Formula & Space group & System & Functional & Remark & Result & expt. \\
\hline
Sc2 Si1 Zr6 & Immm & - & MACE-MPA-0 (machine-learned potential) & - & polycrystalline transverse sound velocity 2.420 km/s; θD from the mean sound velocity 289.3 K & - \\
TaV2MoO6 & P1 & - & SOGGA & doubtful & largest on-site spin moment 2.005 μB & - \\
Ba1 O6 Sr1 Ta1 Zr1 & F-43m & - & MACE-MPA-0 (machine-learned potential) & - & bulk modulus B0 152 GPa & - \\
RhCu4Zn5 & P4/mmm & (101) surface, 8.7 Å film & r2SCAN & - & E_surf 1.73 J/m2 & - \\
β-zinc tetraborate & - & - & DD-RSH-CAM & - & calculated largest eigenvalue gap in the neighborhood of the Fermi level 9.966 eV; calculated energy gap between occupied and unoccupied states 9.966 eV & - \\
C2 Te1 Y4 & P2_1/m & I on the Te site (I_Te), site fraction 1/4 & HSE06 & - & DOS within ~0.4 eV of EF 0.375 states/eV per atom & - \\
η-AuSn4 & Ccce & - & HSEsol & - & calculated band gap 0.00 eV & - \\
Bi1 Cu1 F2 S1 & Cmcm & neutral Cu antisite on the Bi site (Cu_Bi), 30 atoms per supercell & r2SCAN & - & mean outward relaxation of the nearest neighbours around the defect -0.052 Å; largest displacement of a host atom 0.841 Å & - \\
Tl2CdGeS4 & I-42m & (100) surface, 11.5 Å film & LAK & - & electron affinity (EA) 4.65 eV & - \\
Mo4 S4 Se6 W1 & - & isolated sheet & LDA & doubtful & electron affinity (EA) 4.32 eV & - \\
Ba1 Pt1 Sr1 Zn1 & R3m & neutral Ba antisite on the Sr site (Ba_Sr), pure-element reservoirs, 28-atom supercell & r2SCAN & - & ΔEf 0.07 eV & - \\
O6 Ru2 Zn1 & P4_2/mnm & Ir on the Ru site (Ir_Ru), site fraction 1/8 & r2SCAN+SOC & - & substitution energy E_sub 0.57 eV & - \\
Bi3 Ge4 In1 Te10 & Pm & neutral Ge vacancy (V_Ge) (site 2 of 4), 36 atoms per supercell & rVV10 & - & DOS within ~0.4 eV of EF 0.362 states/eV per atom & - \\
beta-magnesium orthosilicate & - & - & r2SCAN & - & unit-cell parameter a 5.694 Å; b 11.43 Å; length of lattice vector c 8.232 Å & a = 5.698, b = 11.438, c = 8.257 Å (diffraction, on the paper's own axes) \\
Ni5 Pt1 & P4/mmm & - & r2SCAN+rVV10 & - & magnetic moment 0.67 μB per atom & - \\
Al1 In2 Sb3 & Pmmn & neutral F interstitial (F_i), pure-element reservoirs, 24-atom supercell & BLYP & doubtful: it includes the strain energy of another functional's geometry & ΔEf -2.96 eV & - \\